DFT results

PBE+D3 predicts that a sheet of Sn4S7Se (Cm) (1 layer) (remark: doubtful) has a VBM depth below vacuum of 6.52 eV.
DFT (PBEsol) gives a Mo3TlTe3(0001) slab (No. 176) (t_film = 11.4 Å) a surface energy σ of 0.90 J m-2.
DFT (PBE) predicts that CeHf3O8 (No. 221) has a low-frequency dielectric constant of 45.7.
DFT (PBE) predicts that an InGa2As2Bi(11-20) slab (No. 156) (t_film = 8.6 Å) has a mean nearest-neighbour distance of 2.591 Å, a z_max − z_min of the slab's atomic positions of 8.028 Å and a smallest interatomic separation of 2.481 Å.
DFT (PBE) gives Zn substituting for Co (next to 6 Co, 6 Ge and 1 Si) in Co4SiGe3 (R3) (under +1% of biaxial strain in the (0001) plane ({111} on the underlying cubic axes), 12.5% Zn) an a of 6.568 Å, a unit-cell edge length c of 8.025 Å, an average nearest-neighbor distance at the 13-coordinate dopant site of 2.667 Å and a ΔV/V (per-atom volumes) of 2.292 %.
DFT (PBEsol) gives a fluorite-type CoSi2(111) slab (t_film = 12.3 Å) a surface energy σ of 1.73 J m-2.
DFT (PBEsol) gives a TiSe(001) slab (No. 62) (t_film = 9.3 Å) a work function Φ of 4.05 eV.
rSCAN gives ordered Ag3In0.5Ga0.5 (No. 123) a DOS near E_F (about ±0.4 eV) of 0.285 states/eV per atom.
DFT (PBEsol) predicts that MgAl2 (No. 139) has a DOS near E_F (about ±0.4 eV) of 0.414 states/eV per atom.
DFT (PBEsol) gives a neutral vacant Si site (VSi) (site 8 of 9) in ordered Ge0.1Si0.9 (No. 160) (supercell of 40 atoms) an average outward relaxation of the first-neighbor shell around the defect of -0.346 Å and a greatest distance moved by any host atom of 0.752 Å.
RPBE gives a wurtzite InAs(10-10) slab (No. 186) (t_film = 3.7 Å) an electron affinity (EA) of 3.24 eV. Measurements on InAs (F-43m) find an electron affinity of 4.9 eV.
DFT (PBE) gives a MgZn4S4Se(11-20) slab (No. 160) (t_film = 3.9 Å) an electron affinity (EA) of 3.27 eV.
DFT (PBEsol) gives a WMo2N3(11-20) slab (No. 187) (t_film = 7.1 Å) a work function Φ of 4.48 eV.
DFT (r2SCAN) gives substitutional As on the Al site (AsAl) in B2 RuAl (1-in-16 replacement) a DOS near E_F (about ±0.4 eV) of 0.640 states/eV per atom.
PBE+D3(BJ) gives 3R-MoSe2 (No. 160) a cell volume per atom of 19.7 Å3/atom.
r2SCAN+D3(BJ) gives a neutral vacant Ac site (VAc) in Ba3Ac (No. 194) (supercell of 24 atoms) a DOS near E_F (about ±0.4 eV) of 1.665 states/eV per atom.
DFT (PBE) gives a TaTiSi2(100) slab (No. 65) (t_film = 5.4 Å) a surface energy σ of 1.98 J m-2.
HSE06@PBE predicts that an ordered Sn0.25Si0.25Ge0.5(110) slab (No. 122) (d_slab = 6.3 Å, hydrogen termination) has a calculated VBM–CBM gap of 1.96 eV.
DFT (LDA) predicts that a thin (001)-oriented layer of VSi2 (~10 Å thick, outermost V replaced by Hf) has a mean nearest-neighbour distance of 2.472 Å, a thickness excluding van der Waals radii of 8.878 Å and a substituent–host NN distance in the slab of 2.600 Å.
DFT (PBEsol) gives a neutral vacant Nb site (VNb) in TiNbCo4 (No. 216) (24-atom simulation cell, with respect to the elemental phases) a ΔE_f of 2.80 eV.
hybrid DFT (HSE06) gives a Mg2SnS3(010) slab (No. 71) (t_film = 11.0 Å) a calculated VBM–CBM gap of 2.34 eV.
DFT (PBEsol) gives the (11-20) surface of TiP (P63/mmc) (3.5 Å film) a DOS near E_F (about ±0.2 eV) of 0.588 states/eV per atom.
vdW-DF-C09 gives In2GaAlO6 (R3) a calculated widest band gap in the vicinity of the Fermi level of 1.792 eV and a calculated gap between the highest occupied and lowest unoccupied levels of 1.792 eV.
MACE-MPA-0 (machine-learned potential) predicts that substitutional Se on the Cl site (SeCl) in a sheet of ZrNCl (1-in-8 replacement) has a substitution energy of 2.24 eV.
DFT (LDA) predicts that WMo2CrN4 (P-3m1) has a ΔH_f of -0.79 eV atom⁻¹.
DFT (LDA) predicts that P substituting for S (site 1 of 2) in Pb4S3Se (P4/mmm) (1 in 12) (remark: doubtful: it includes the strain energy of another functional's geometry) has a substitution energy of 1.78 eV.
optB88-vdW gives a neutral vacant C site (VC) (site 1 of 7) in Si8C7Ge (No. 6) (supercell of 32 atoms) a DOS near E_F (about ±0.4 eV) of 0.096 states/eV per atom.
DFT (PBE) gives Sc2TaNbO8 (No. 8) a ΔH_f of -3.04 eV atom⁻¹.
PET-MAD-S 1.6 (machine-learned potential) gives a Sn2Si2Ge3C(010) slab (No. 8) (t_film = 9.7 Å) a surface energy σ of 0.58 J m-2.
PBE+D3(BJ) predicts that HfSTe (No. 156) has an a of 3.735 Å, a unit-cell edge length c of 6.242 Å, a density of 7.448 g/cm³, a mean nearest-neighbour distance of 2.647 Å and a mean interlayer spacing ⟨d⟩ of 6.242 Å.
DFT (PBEsol) gives wurtzite HgS (remark: doubtful) a ΔH_f of -0.17 eV atom⁻¹. Experimentally, HgS (P3121) has a formation enthalpy of -58.2 kJ/mol (298 K, red form).
DFT (r2SCAN) gives a neutral Ga interstitial (Ga_{i}) in CuAu-ordered GaAs0.5Sb0.5 (No. 115) (32-atom simulation cell, with respect to the elemental phases) (remark: doubtful) a ΔE_f of 2.30 eV.